DFT results

HSE06 run on Mg3TeSe2 (space group Immm), +2% biaxial strain in the (010) plane finished: theoretical direct band gap = 1.451 eV, harmonic mean of the directional hole effective masses = 0.514 m0, E_strained − E_unstrained = 6.409 meV/atom, mean biaxial stress (tension positive) = 2.226 GPa
SCAN+rVV10 run on Pb2ScTaO6 (space group Pmm2), on the lattice of Pb2FeTaO6 finished: theoretical direct band gap = 3.039 eV
HSE06 run on HgMg4S2Te3 (space group R3m) finished: theoretical direct band gap = 1.164 eV
HSE06 run on tetragonal SiS2, +1.2% shear strain between [110] and [001] finished: theoretical direct band gap = 4.409 eV, E_strained − E_unstrained = 0.329 meV/atom, σ_shear = 0.389 GPa
HSE06 run on Al7PAs2Sb4 (space group R3m) finished: theoretical direct band gap = 1.019 eV
HSE06 run on Mg2Cd5Te7 (space group R3m), +2.25% biaxial strain in the (0001) plane finished: theoretical direct band gap = 1.647 eV, E_strained − E_unstrained = 7.218 meV/atom, mean biaxial stress (tension positive) = 1.543 GPa
LDA run on Hf2GeSiO8 (space group I-4) finished: theoretical direct band gap = 4.676 eV
TM run on CO2 (space group R-3c), at 3 GPa finished: theoretical direct band gap = 6.918 eV
HSE06 run on Li3NbS2Se2 (space group Cmm2), -1.6% biaxial strain in the (100) plane finished: theoretical direct band gap = 3.756 eV
HSE06 run on 2H delafossite YCuO2 finished: theoretical direct band gap = 4.114 eV, median optical transition energy = 9.008 eV
HSE06@PBE run on valentinite (Sb2O3), -0.75% uniaxial strain along [001] finished: theoretical direct band gap = 2.786 eV [measured: Sb2O3 (Pccn): optical gap = 3.32 eV (taking the transition as direct, at an unstated temperature, by diffuse reflectance, on a powder)]
r2SCAN run on La2YIn3S6 (space group C2/m), +2.25% biaxial strain in the (010) plane finished: theoretical direct band gap = 1.945 eV
DD-PBE0 run on LiNCO (space group Cmcm) finished: theoretical direct band gap = 8.930 eV
HSE06+D3(BJ) run on C9H5N (space group P-1), +1.5% biaxial strain in the (001) plane, other dimensions held (remark: doubtful: a control may not isolate what it is meant to, or may not be quite as described) finished: theoretical direct band gap = 3.952 eV
HSE06 run on ordered Ge0.5Si2.5N4 (space group I-4) finished: theoretical direct band gap = 5.410 eV
rev-vdW-DF2 run on AlB3N2As2 (space group Pmm2) (remark: doubtful: the gap is so narrow that the bands may be crossed or inverted) finished: theoretical direct band gap = 0.225 eV